Task: estimate the MACE-MPA-0 (machine-learned potential) result for Nb3B4 (Immm, orthorhombic) (-2.4% (100) biaxial strain).
Answer: lowest optical phonon at the zone centre (negative if imaginary) 196.2 cm⁻¹

Q: What does PET-OMAD-S (machine-learned potential) give for TiRuIrGa (F-43m, cubic) (remark: without LO-TO splitting)?
A: The highest zone-center phonon frequency is 242 cm-1.

Task: estimate the PBEsol result for YLu3O8 (Cm, monoclinic).
Answer: mean electron effective mass 3.66 m_e

Task: estimate the r2SCAN+rVV10 result for ordered Ge0.25Si0.75 (P3m1, trigonal).
Answer: volume 20.6 Å³/atom

When unstrained GeBi2Te4 (R-3m) is measured, the band gap is 0.18 eV.
Task: estimate the rVV10 result for GeBi2Te4 (R-3m, rhombohedral) (-0.75% axial strain in the [1-100] direction).
Answer: calculated smallest direct gap 0.512 eV

Q: What does PBEsol give for ordered In0.5Al0.5N (I-42d, tetragonal) (-1.5% axial strain in the [001] direction)?
A: The energy relative to the unstrained cell is 1.083 meV/atom and the uniaxial stress, positive in tension is -1.686 GPa.

Experiment gives TiS3 (P21/m) a volume of 18.12 Å³/atom (293 K, diffraction).
Task: estimate the r2SCAN+D3(BJ) result for TiS3 (Cmcm).
Answer: volume 18.7 Å³/atom

Task: estimate the MACE-MPA-0 (machine-learned potential) result for Pt4GaSi (P4/mmm, tetragonal) (remark: without LO-TO splitting).
Answer: highest zone-center phonon frequency 321 cm-1